First-principles data

Stillinger-Weber (force field) predicts that a 2D form of MoS₂ (remark: without LO-TO splitting) has an ω_max(Γ) of 506 1/cm.
r²SCAN predicts that ordered CdTe₀.₅Se₀.₅ (Cm) (+1.5% [010] uniaxial strain) has a hole conductivity effective mass (directional harmonic mean) of 0.245 m_0, a total energy per atom referenced to zero strain of 0.794 meV/atom and a tension-positive uniaxial stress of 0.587 GPa.
GGA-PBEsol predicts that PdCo₃ (P4/mmm) has a magnetic moment per atom of 1.39 μ_B/atom.
optB88-vdW gives alpha-GaN (remark: without LO-TO splitting) an ω_max(Γ) of 656 1/cm. When GaN (P63mc) is measured, the highest zone-centre phonon is 692 cm⁻¹ (300 K, inelastic x-ray scattering).
MACE-MPA-0+D3(BJ) (machine-learned potential) gives α-cristobalite GeO₂ an average volume per atom of 14.9 Å³ per atom. Experimentally, GeO2 (P42/mnm) has a volume of 9.23 Å³/atom (diffraction).
GFN1-xTB (tight binding) gives α-Bi₂Se₃ ((0001) plane strained biaxially by +1.6%) an average volume per atom of 26.0 Å³ per atom. Experimentally, unstrained Bi2Se3 (R-3m) has a volume of 28.38 Å³/atom (diffraction).
PBE+D3(BJ) predicts that a 2D form of ordered Sb₂Se₁.₅Te₁.₅ (+1.5% equibiaxial in-plane strain) (remark: doubtful) has an ionization energy of 4.99 eV.
PET-OMAD-S (machine-learned potential) predicts that h-WO₃ (P6/mmm) (ε = +3% along [11̄00], all other strain components zero) has a total energy per atom referenced to zero strain of 15.04 meV/atom and a tension-positive uniaxial stress of 10.51 GPa.
SevenNet-l3i5 (machine-learned potential) gives Cs₂BiPb₃ (R3̄m) (remark: without LO-TO splitting) an ω_max(Γ) of 60 1/cm.
MACE-MPA-0 (machine-learned potential) gives AgPtAu₂ (P6̄m2) an elastic constant C44 of 23.04 GPa, a VRH Poisson's ratio of 0.388, an isotropic aggregate VP of 3.283 km s⁻¹, a transverse elastic wave velocity in the polycrystal of 1.404 km s⁻¹ and a Debye temperature ΘD from the average sound velocity of 182.6 K.
r²SCAN gives α-cristobalite SiO₂ (P4₁2₁2) ((001) plane strained biaxially by +1.5%) a static dielectric constant ε0 of 3.9. Experimentally, unstrained SiO2 (cristobalite, P41212) has a static permittivity of 3.81 (ceramic, microwave frequency).
PET-OMat-S (machine-learned potential) predicts that InAlN2 (P3m1) has a G_Hill of 80.75 GPa, a Hill Young's modulus EH of 204.9 GPa, an elastic constant C11 of 253.8 GPa, an elastic constant C12 of 92.08 GPa, an elastic constant C13 of 80.59 GPa and an elastic constant C33 of 316.8 GPa.